First-principles data

willemite-II Si3N4 (#220), neutral nitrogen vacancy, simulation box of 28 atoms / RPBE / net spin moment of the cell: 1 μB / largest spin moment on one atom: 0.106 μB
trigonal MgGeN2 (#156), (11-20) surface, film thickness 9.7 Å / PBE+D3(BJ) / ionization energy: 4.60 eV
tetragonal TiHfPb2O6 (#107) / HSE06 / theoretical widest gap near the Fermi level: 3.427 eV / theoretical gap between filled and empty levels: 3.427 eV
L12 FeNi3 (Pm-3m) / PBE / volume: 11.2 Å³/atom; vs lab value: volume 11.14 Å³/atom (diffraction)
cubic NiCu3 (#221) / PBE / density of states within about 0.2 eV of the Fermi level: 0.534 states/eV per atom
InSc2, (10-10)-oriented film, around 9 angstroms thick, outermost scandium swapped out for hafnium / LDA / density of states within about 0.2 eV of the Fermi level: 1.237 states/eV per atom
ScCu3In2O6 (C2/m) / r²SCAN+D3(BJ)-ATM / energy of formation: -1.74 eV/atom
MoPt2-type Pt2V (#71), (010) surface, film thickness 3.8 Å / PBE / theoretical band gap: 0.00 eV
trigonal Mo2NbCN2 (#156), neutral interstitial nitrogen, 24-atom cell, chemical potentials of the pure elements / PET-MAD-S 1.6 (machine-learned potential) / defect formation energy: 3.01 eV
monoclinic Zr2Hf2C3N (#12), niobium substitutional on zirconium, (10-10) biaxial strain ε_∥ = +0.8% (ordered-cell indexing), 12.5% Nb / PBE / density of states within about 0.4 eV of the Fermi level: 0.210 states/eV per atom
W2MoSi6 (C222), (001) surface, 19.8 Å film / PBEsol / surface energy: 2.24 J/m2
Ti3Nb2Ru5 (P2/m) / AM05+SOC (remark: doubtful: it includes the strain energy of another functional's geometry) / energy of formation: -0.48 eV/atom